PtIrRaO6 (space group P-31m) / GAM / density of electronic states g(E) within roughly 0.4 eV on either side of the Fermi level 0.636 states/eV per atom / E − E(P312 ordering) 15.26 meV per atom
CdPb3SSe3 (space group P4mm) / PET-OMat-S (machine-learned potential) / lowest zone-center optical phonon frequency (negative if imaginary) -40.65 cm^-1
Heusler Au2MnIn / DFT-r2SCAN / calculated band gap Eg 0.00 eV
CrFrSe2 (space group R-3m) / DFT-PBEsol / calculated band gap Eg 0.75 eV
CH4 (space group I-43m) / HSE06+BSE / ground-state direct-exciton binding energy 1.990 eV / EX (lowest bright state) 7.462 eV / photon energy at which the absorption coefficient reaches 10 μm⁻¹ 7.213 eV / reflectance at 589 nm 4.190 % / real part of the complex refractive index at 589 nm 1.515 / real part of the complex refractive index at 193 nm 1.942
InCdZnNaS4 (space group P1), P1 site ordering, fraction of unlike pairs = 80% / DFT-r2SCAN (remark: doubtful) / hole effective mass (harmonic mean over directions) 0.997 m₀
antiperovskite SnBa3O (space group Pm-3m) / rMS-RPBEl / enthalpy of formation -1.39 eV/atom
CsGaCl3 (space group Pm-3m), started as P1 / DFT-r2SCAN / ΔE relative to Pm-3m 0.00 meV per atom / VRH Poisson's ratio 0.298 / polycrystalline longitudinal sound velocity 3.876 km s⁻¹ / aggregate shear-wave velocity VS 2.079 km s⁻¹ / Debye temperature from elastic wave velocities 229.7 K
Al5Mo (space group R-3c) / DFT-r2SCAN / atomic volume 15.2 Å³ per atom; vs experiment: volume 15.47 Å³/atom (diffraction)
Ba5Sb2OSe (space group P4/mmm) / PBEsol+D3(BJ) / hole effective mass (harmonic mean over directions) 0.187 m₀
CoZrGe (space group Pnma), (001) plane strained biaxially by +1% / DFT-HSE06 / calculated band gap Eg 0.00 eV
ZnAl5 (space group Cmmm) / SevenNet-0 (machine-learned potential) / enthalpy of formation 0.01 eV/atom
CoPdAs (space group P4/nmm) / RPA@r²SCAN / enthalpy of formation -0.33 eV/atom
Ga2In3BP6 (space group P3m1) / PET-OMAD-S (machine-learned potential) / lowest zone-center optical phonon frequency (negative if imaginary) 36.63 cm^-1
GaAlCs2C4O12 (space group P-1), uniaxial [100] strain of -2% / DFT-PBEsol / median optical transition energy 12.02 eV / energy relative to the unstrained structure 2.237 meV per atom / σ (uniaxial, tension positive) -2.489 GPa
BaZn2Al (space group Cmcm) / BEEF-vdW / enthalpy of formation -0.21 eV/atom
Y2LaO4I (space group P4/mmm) / MS2 / atomic volume 18.9 Å³ per atom
VTi2HfO8 (space group C222), +1.6% biaxial strain parallel to (100), zero out-of-plane strain / DFT-PBEsol / density of electronic states g(E) within roughly 0.4 eV on either side of the Fermi level 0.328 states/eV per atom / DOS spin polarization near EF 87.97 % / maximum atom-resolved spin moment 0.894 μ_B / energy relative to the unstrained structure 6.769 meV per atom / average of the two in-plane principal stresses (tension taken as positive) 6.039 GPa
Rh2CrCa (space group P4/mmm), at 3 GPa / DFT (LDA) / density of electronic states g(E) within roughly 0.2 eV on either side of the Fermi level 1.028 states/eV per atom / Fermi-surface average of vF 2.669 10⁵ m/s / DOS spin polarization near EF -7.02 % / maximum atom-resolved spin moment 1.115 μ_B
Al4Ni3Ag (space group P4/mmm) / DFT-PBEsol / atomic volume 12.7 Å³ per atom
Sn4Mo3ReW4 (space group Amm2), (100) plane strained biaxially by -1.5% / DFT-r2SCAN / lattice parameter along the a axis 4.541 Å / b 4.431 Å / lattice parameter c 21.66 Å / density 12.83 g/cm3 / average nearest-neighbor distance ⟨dNN⟩ 2.696 Å / smallest first-neighbour distance of rhenium 2.634 Å
CaZn (space group Pnma) / HISS / atomic volume 27.7 Å³ per atom
Sr2ZrTaO6 (space group Fm-3m), -1% uniaxial strain along [110] / DFT-PBEsol / density of electronic states g(E) within roughly 0.2 eV on either side of the Fermi level 0.190 states/eV per atom / energy relative to the unstrained structure 0.749 meV per atom / σ (uniaxial, tension positive) -1.757 GPa
Sc4SiGeS2 (space group P2/m) / DFT-r2SCAN / calculated band gap Eg 0.00 eV
Ti2CuAl2 (space group R3m), +1% uniaxial strain along [0001] / EAM (force field) / energy relative to the unstrained structure 0.512 meV per atom / σ (uniaxial, tension positive) 0.996 GPa
VZrTiTe6 (space group Cm) / DFT-r2SCAN / density of electronic states g(E) within roughly 0.2 eV on either side of the Fermi level 0.367 states/eV per atom / DOS spin polarization near EF 43.31 % / maximum atom-resolved spin moment 1.897 μ_B
Sn2CuNi8Ag (space group P3m1) / DFT-r2SCAN / density 9.678 g/cm3 / average nearest-neighbor distance ⟨dNN⟩ 2.503 Å / lattice parameter along the a axis 4.139 Å / lattice parameter c 10.16 Å / ⟨dNN⟩ (Ag site, 8-fold coordination) 2.527 Å
Sc5Ag4In (space group P4/mmm), +0.75% biaxial strain in the (001) plane / DFT-PBEsol / atomic volume 19.9 Å³ per atom
SnS2 (tin disulfide) (space group R-3m) / rev-vdW-DF2 / calculated Eg^dir 1.473 eV; vs experiment: SnS2 (CdI2 type, P-3m1): smallest direct gap 2.88 eV (single crystal, forbidden direct transitions, optical absorption)
Al5NiNbTi (space group P2) / DFT-r2SCAN / enthalpy of formation -0.37 eV/atom
SbGaO3 (space group Cm) / MACE-MPA-0 (machine-learned potential) / B0 66 GPa
Pb4SnCGe4 (space group I-4m2) / SevenNet-l3i5 (machine-learned potential) / single-crystal elastic constant C44 10.15 GPa / VRH Poisson's ratio 0.401 / polycrystalline longitudinal sound velocity 3.036 km s⁻¹ / aggregate shear-wave velocity VS 1.233 km s⁻¹ / Debye temperature from elastic wave velocities 134.3 K